Simulation summary

WC gives Pb2Sn3Si3 (#156) a volume of 30.7 Å³ per atom.

SevenNet-0 (machine-learned potential) predicts that CaSiSeO6 (P312) (on the lattice of CaGeSeO6) has a lowest optical phonon at the zone centre (negative if imaginary) of 159.7 cm⁻¹.

PBE0 gives ZnCdSSe (#160) a computed band gap of 2.31 eV. As measured, Cd0.5Zn0.5S0.5Se0.5 (wurtzite, P63mc) has a band gap of 2.45 eV (film, 300 K, optical transmission).

HISS gives LaGe (Pnma) a computed band gap of 0.00 eV. In experiments on LaGe (Pnma), the band gap is 0 eV (a metal, no gap).

r2SCAN meta-GGA predicts that RbK2Cl3 (P-3m1) (remark: without LO-TO splitting) has a highest zone-center phonon of 182 cm⁻¹.

r2SCAN meta-GGA predicts that Zn5Be3S8 (#156) has an electron effective mass of 0.28 electron masses.

HSE06+BSE gives WAlScO6 (#149) a binding energy of the lowest direct exciton of 0.580 eV, an energy of the lowest bright exciton of 3.744 eV and a refractive index at 589 nm with excitons of 2.358.

DFT-LDA gives Ag4CaSb2 (#166) a density of states within about 0.2 eV of the Fermi level of 0.171 states/eV per atom.

DFT (PBEsol) gives Mo3TiNb4 (#123) (remark: without LO-TO splitting) a highest zone-center phonon of 252 cm⁻¹.

RPA@r2SCAN predicts that AlCu2Ti (#225) has a formation energy of -0.30 eV per atom.

MACE-MPA-0 (machine-learned potential) predicts that TiAl3-type Pt3V (+2% biaxial strain in the (100) plane) (remark: without LO-TO splitting) has a highest zone-center phonon of 161 cm⁻¹.

DFT (PBEsol) predicts that CuAu-ordered copper aluminum disulfide (at 3 GPa) (remark: without LO-TO splitting) has a highest zone-center phonon of 465 cm⁻¹. When CuAlS2 (I-42d) at ambient pressure is measured, the highest zone-centre phonon is 446 cm⁻¹ (single crystal, 300 K, Raman scattering).

PET-OMat-S+D3(BJ) (machine-learned potential) predicts that Al2BaS2Se2 (#66) has a shear modulus (Hill average) of 20.05 GPa, a Young's modulus (Hill average) of 50.28 GPa, a Poisson's ratio (Hill average) of 0.254, a longitudinal speed of sound in a polycrystal of 4.081 km/s, a transverse speed of sound in a polycrystal of 2.344 km/s and an elastic Debye temperature of 258.8 K.

HSE06 hybrid DFT predicts that Mg2ZnCdTe4 (Pm) has a computed band gap of 2.38 eV.

DD-r2SCANH predicts that Y2SSe2 (Immm) (+3% biaxial strain in the (100) plane, other dimensions held) has a computed smallest direct gap of 2.847 eV.

PET-OMat-S (machine-learned potential) predicts that FeLaF6 (#225) has a bulk modulus of 74 GPa.

DFT (PBEsol) predicts that Al2PAsO8 (#65) (on the lattice of Al2PSbO8) (remark: doubtful) has a mean electronic relative permittivity of 4.235 and a long-wavelength refractive index (mean over directions) of 2.058.

SevenNet-0 (machine-learned potential) gives BiAlBa2O6 (#225) a lowest optical phonon at the zone centre (negative if imaginary) of 117.5 cm⁻¹.

PET-OMAD-S (machine-learned potential) predicts that Mg2SSe (#166) (at 5 GPa) has a mean lattice thermal conductivity at 300 K of 8.822 W/(m K), a lattice thermal conductivity across the c axis at 300 K of 8.352 W/(m K), a lattice thermal conductivity along the c axis at 300 K of 9.762 W/(m K) and a mean lattice thermal conductivity at 300 K with a single isotope of each element of 9.200 W/(m K).

HSE06 hybrid DFT gives Al5As4Sb (#119) (-0.5% uniaxial strain along [001]) a computed smallest direct gap of 1.836 eV.

HSE06 hybrid DFT predicts that Al4Rh2Ir (#65) has a computed band gap of 0.00 eV.

HSE06 hybrid DFT predicts that MnWV4 (F-43m) has a volume of 14.0 Å³ per atom.

mBEEF predicts that LiPbP (P4/nmm) has an electron effective mass of 0.19 electron masses.

DFT (PBEsol) gives Al4P2AsSb (#160) a lowest optical phonon at the zone centre (negative if imaginary) of 48.72 cm⁻¹, a mean lattice thermal conductivity at 300 K of 22.42 W/(m K), a lattice thermal conductivity across the c axis at 300 K of 28.35 W/(m K) and a mean lattice thermal conductivity at 300 K with a single isotope of each element of 22.56 W/(m K).